Simulation summary

We ran PET-OMAD-S (machine-learned potential) on trigonal Al5BN6 (P31m) and found that its longitudinal wave speed cL in a polycrystal is 10.94 km/s, its speed of sound (shear waves, polycrystal) is 6.392 km/s and its Debye characteristic temperature from elastic data is 992.8 K.

When cubic Na2Te (Fm-3m) ([001] axis strained uniaxially by -1%) is calculated with PBEsol, the longitudinal wave speed cL in a polycrystal is 3.429 km/s, the speed of sound (shear waves, polycrystal) is 1.935 km/s and the Debye characteristic temperature from elastic data is 202.6 K.

When rock-salt CaS (Fm-3m) is calculated with PBE, the longitudinal wave speed cL in a polycrystal is 6.530 km/s, the speed of sound (shear waves, polycrystal) is 3.914 km/s and the Debye characteristic temperature from elastic data is 451.6 K.

We ran PET-OMAD-S (machine-learned potential) on cubic TaRu3 (Pm-3m) and found that its longitudinal wave speed cL in a polycrystal is 5.690 km/s, its speed of sound (shear waves, polycrystal) is 2.969 km/s and its Debye characteristic temperature from elastic data is 407.6 K.

When cubic K4HCl3 (Pm-3m) is calculated with PBEsol, the longitudinal wave speed cL in a polycrystal is 4.123 km/s, the speed of sound (shear waves, polycrystal) is 2.330 km/s and the Debye characteristic temperature from elastic data is 251.3 K.

When antifluorite Rb2Te (Fm-3m) (-3% uniaxial strain along [001]) is calculated with PBEsol, the longitudinal wave speed cL in a polycrystal is 2.506 km/s, the speed of sound (shear waves, polycrystal) is 1.302 km/s and the Debye characteristic temperature from elastic data is 118.3 K.

When cubic TiOS (P213) is calculated with PET-OMAD-S (machine-learned potential), the longitudinal wave speed cL in a polycrystal is 7.391 km/s, the speed of sound (shear waves, polycrystal) is 3.671 km/s and the Debye characteristic temperature from elastic data is 523.1 K.

When rock-salt CsF is calculated with PBE, the longitudinal wave speed cL in a polycrystal is 2.754 km/s, the speed of sound (shear waves, polycrystal) is 1.467 km/s and the Debye characteristic temperature from elastic data is 159.8 K. As measured, it has a Debye temperature of 245 K (from measurements near half the Debye temperature).

We ran PET-OMAD-S (machine-learned potential) on PtK2 (Fm-3m) and found that its longitudinal wave speed cL in a polycrystal is 2.557 km/s, its speed of sound (shear waves, polycrystal) is 1.789 km/s and its Debye characteristic temperature from elastic data is 177.0 K.

We ran PBEsol on zinc-blende BP ([111] axis strained uniaxially by +1%) and found that its longitudinal wave speed cL in a polycrystal is 11.28 km/s, its speed of sound (shear waves, polycrystal) is 7.360 km/s and its Debye characteristic temperature from elastic data is 1060 K. Experiment gives unstrained BP (F-43m) a Debye temperature of 985 K.

We ran PET-MAD-S 1.6 (machine-learned potential) on cubic WIrGe2 (Fm-3m) and found that its longitudinal wave speed cL in a polycrystal is 4.475 km/s, its speed of sound (shear waves, polycrystal) is 1.970 km/s and its Debye characteristic temperature from elastic data is 271.3 K.

When cubic Mo3Ag (Pm-3m) is calculated with PET-OMAD-S (machine-learned potential), the longitudinal wave speed cL in a polycrystal is 5.623 km/s, the speed of sound (shear waves, polycrystal) is 2.740 km/s and the Debye characteristic temperature from elastic data is 368.6 K.

When cubic AlSb (F-43m) (+1.5% isotropic strain within the (110) plane) is calculated with PBEsol, the longitudinal wave speed cL in a polycrystal is 4.590 km/s, the speed of sound (shear waves, polycrystal) is 2.640 km/s and the Debye characteristic temperature from elastic data is 281.7 K. In experiments on unstrained AlSb (F-43m), the longitudinal speed of sound is 4.91 km/s and the transverse speed of sound is 2.84 km/s. In experiments on unstrained AlSb (zincblende, F-43m), the Debye temperature is 292 K (300 K).

When tetragonal ordered Ga0.5Al0.5Sb (P-4m2) (+1.2% isotropic strain within the (001) plane) is calculated with PBEsol, the longitudinal wave speed cL in a polycrystal is 4.315 km/s, the speed of sound (shear waves, polycrystal) is 2.485 km/s and the Debye characteristic temperature from elastic data is 266.9 K.

When L21-TiNi2Al is calculated with PET-OMAD-S (machine-learned potential), the longitudinal wave speed cL in a polycrystal is 6.233 km/s, the speed of sound (shear waves, polycrystal) is 3.175 km/s and the Debye characteristic temperature from elastic data is 457.9 K. Experiment gives TiNi2Al (Fm-3m) a Debye temperature of 411 K (calorimetric, low-temperature specific heat).

We ran PBEsol on stishovite (SiO2) ([100] axis strained uniaxially by -1%) and found that its longitudinal wave speed cL in a polycrystal is 11.75 km/s, its speed of sound (shear waves, polycrystal) is 7.112 km/s and its Debye characteristic temperature from elastic data is 1181 K. As measured, unstrained SiO2 (stishovite, P42/mnm) has a longitudinal speed of sound of 11.78 km/s (polycrystal, 298 K, ultrasonic interferometry), a transverse speed of sound of 7.405 km/s (single crystal, 298 K, Hill average from single-crystal constants, Brillouin scattering) and a Debye temperature of 1217 K (298 K, from elastic constants, from room-temperature elastic moduli).

We ran PBEsol on cubic Cr3Mo (Fm-3m) and found that its longitudinal wave speed cL in a polycrystal is 7.186 km/s, its speed of sound (shear waves, polycrystal) is 3.799 km/s and its Debye characteristic temperature from elastic data is 548.6 K.

We ran PET-OMAD-S (machine-learned potential) on sperrylite (PtAs2) and found that its longitudinal wave speed cL in a polycrystal is 4.797 km/s, its speed of sound (shear waves, polycrystal) is 2.687 km/s and its Debye characteristic temperature from elastic data is 340.3 K. Experimentally, it has a Debye temperature of 325 K (approximate).

When cubic ordered Al0.25Ga0.75P (P-43m) is calculated with PBEsol, the longitudinal wave speed cL in a polycrystal is 6.434 km/s, the speed of sound (shear waves, polycrystal) is 3.712 km/s and the Debye characteristic temperature from elastic data is 450.6 K.

When half-Heusler LiAlSi is calculated with PBEsol, the longitudinal wave speed cL in a polycrystal is 8.310 km/s, the speed of sound (shear waves, polycrystal) is 5.217 km/s and the Debye characteristic temperature from elastic data is 663.6 K.

We ran PBEsol on zinc-blende InAs (F-43m) and found that its longitudinal wave speed cL in a polycrystal is 4.037 km/s, its speed of sound (shear waves, polycrystal) is 2.173 km/s and its Debye characteristic temperature from elastic data is 237.2 K. In experiments on InAs (F-43m), the longitudinal speed of sound is 4.28 km/s, the transverse speed of sound is 2.35 km/s and the Debye temperature is 248 K.

When zinc-blende ZnSe (F-43m) (pressurized to 2 GPa) is calculated with PET-OMAD-S (machine-learned potential), the longitudinal wave speed cL in a polycrystal is 4.427 km/s, the speed of sound (shear waves, polycrystal) is 2.247 km/s and the Debye characteristic temperature from elastic data is 268.8 K. When ZnSe (F-43m) at ambient pressure is measured, the longitudinal speed of sound is 4.58 km/s, the transverse speed of sound is 2.46 km/s and the Debye temperature is 276 K.

When wurtzite AlN (P63mc) (+1.2% uniaxial strain along [1-100]) is calculated with PBEsol, the longitudinal wave speed cL in a polycrystal is 10.48 km/s, the speed of sound (shear waves, polycrystal) is 6.061 km/s and the Debye characteristic temperature from elastic data is 913.6 K. In experiments on unstrained AlN (P63mc), the longitudinal speed of sound is 10.7 km/s (ceramic, density 3.23 g/cm3) and the transverse speed of sound is 6.27 km/s (typical polycrystalline ceramic, density 3.23 g/cm3). In experiments on unstrained AlN (wurtzite, P63mc), the Debye temperature is 1150 K.

We ran PBEsol on ZnGeN2 (R-3m) (+1.2% biaxial strain in the (0001) plane) and found that its longitudinal wave speed cL in a polycrystal is 6.709 km/s, its speed of sound (shear waves, polycrystal) is 3.595 km/s and its Debye characteristic temperature from elastic data is 561.2 K.